Simulation summary

| Crystal | Space group | Case | Functional | Remark | Volume [Å³/atom] | observed |
|---|---|---|---|---|---|---|
| WTa$_2$Ge$_2$Si$_4$ | No. 5 | - | DFT-PBE | - | 14.9 | - |
| CdZn$_2$O$_3$ | No. 8 | (001) in-plane biaxial strain of +2.4% | PET-OMat-S (machine-learned potential) | - | 14.2 | - |
| Cr4GaSe8 | F-43m | - | SevenNet-l3i5 (machine-learned potential) | - | 21.8 | - |
| CdSnAsBi | No. 160 | - | DFT-PBE | - | 34.0 | - |
| TaNbC$_2$ | No. 187 | optimized at 5 GPa from an initial P3m1 cell | DFT (LDA) | - | 12.5 | - |
| CdSe | No. 63 | - | rev-vdW-DF2 | - | 25.2 | CdSe (P63mc): volume = 28.05 Å³/atom (diffraction) |
| YCuCoP2 | I-4m2 | - | CHGNet 0.3.0 (machine-learned potential) | - | 14.5 | - |
| Sc$_5$Al$_2$N$_7$ | No. 166 | (0001) in-plane biaxial strain of +1.5% | PET-OMat-S (machine-learned potential) | - | 10.9 | - |
| SnGeAs$_2$ | No. 122 | - | PET-MAD-S 1.6 (machine-learned potential) | doubtful: it relaxed to a cell whose proportions differ from the given one's by over 8% | 25.6 | - |
| MnP-type NiSi | Pnma | +1.2% biaxial strain in the (001) plane | SevenNet-l3i5 (machine-learned potential) | - | 12.3 | unstrained NiSi (Pnma): volume = 12.15 Å³/atom (diffraction) |
| D022 TiAl3 | I4/mmm | - | DFT-r2SCAN | - | 15.6 | - |
| CsScPBr | R3m | - | DFT-r2SCAN | - | 29.9 | - |
| AgSb2Au | Cmmm | at 1.5 GPa | DFT-PBE | - | 23.2 | - |
| GeSi5N8 | Pm | -0.8% biaxial strain in the (010) plane | SevenNet-0+D3(BJ) (machine-learned potential) | - | 10.6 | - |
| Sc$_4$YN$_5$ | No. 166 | - | PET-MAD-S 1.6 (machine-learned potential) | - | 11.9 | - |
| SnAl$_7$ | No. 123 | - | DFT-PBEsol | - | 17.6 | - |
| LiCrPBr | No. 156 | - | DFT-PBEsol | - | 17.4 | - |
| WMoS3Se | P3m1 | -0.8% biaxial strain in the (0001) plane | PET-OMAD-S+D3(BJ) (machine-learned potential) | - | 16.7 | - |
| SnPbO$_2$ | No. 36 | - | rev-vdW-DF2 | - | 18.2 | - |
| Zr3Mo2WN6 | P3m1 | - | SevenNet-l3i5 (machine-learned potential) | - | 11.3 | - |
| Co | I4/mmm | - | DFT (LDA) | - | 10.2 | Co (Fm-3m): volume = 11.17 Å³/atom (diffraction) |
| CoPtNi | No. 44 | (001) in-plane biaxial strain of -1% | MACE-MPA-0 (machine-learned potential) | - | 12.6 | - |
| TiSiO$_4$ | No. 65 | - | LAK | - | 9.2 | - |
| Li$_2$TaNbS$_6$ | No. 146 | - | SevenNet-0 (machine-learned potential) | - | 20.7 | - |